Task: estimate the PBE result for Fe3Sn (Pm-3m) (remark: without LO-TO splitting).
Answer: highest zone-center phonon 252 cm-1

Q: What does GFN1-xTB (tight binding) give for wurtzite aluminium arsenide (P6_3mc) (-3% equibiaxial strain in (10-10)) (remark: without LO-TO splitting)?
A: The highest zone-center phonon is 378 cm-1.
Experimentally, unstrained AlAs (zinc blende, F-43m) has a highest zone-centre phonon of 363 cm⁻¹ (Raman).

Task: estimate the PBEsol result for ScZnAlO4 (R3m) (remark: without LO-TO splitting).
Answer: highest zone-center phonon 693 cm-1

Task: estimate the PBE result for rubidium hexafluoroplatinate(IV) (P-3m1) (remark: without LO-TO splitting).
Answer: highest zone-center phonon 550 cm-1

Task: estimate the WC result for TaNiSi (F-43m) (remark: without LO-TO splitting).
Answer: highest zone-center phonon 307 cm-1

Q: What does PBEsol give for WMoO6 (P4cc) (-0.8% equibiaxial strain in (001)) (remark: without LO-TO splitting)?
A: The highest zone-center phonon is 1035 cm-1.

Q: What does LDA give for PbSnO2 (P4mm) (remark: without LO-TO splitting)?
A: The highest zone-center phonon is 449 cm-1.

Task: estimate the PET-OMat-S (machine-learned potential) result for V2IrNiSi2 (R3m) (remark: without LO-TO splitting).
Answer: highest zone-center phonon 355 cm-1

Task: estimate the PET-OMat-S (machine-learned potential) result for Co3Cu4Al5 (Cmm2) (remark: without LO-TO splitting).
Answer: highest zone-center phonon 401 cm-1

Q: What does PET-MAD-S 1.6 (machine-learned potential) give for MgZnTe2 (P-4m2) (remark: without LO-TO splitting)?
A: The highest zone-center phonon is 276 cm-1.

Task: estimate the SevenNet-l3i5 (machine-learned potential) result for SiNiGe (P6_3/mmc) (remark: without LO-TO splitting).
Answer: highest zone-center phonon 274 cm-1

Q: What does SevenNet-0 (machine-learned potential) give for LiMgPdSn-type VMnCoAl (remark: without LO-TO splitting)?
A: The highest zone-center phonon is 288 cm-1.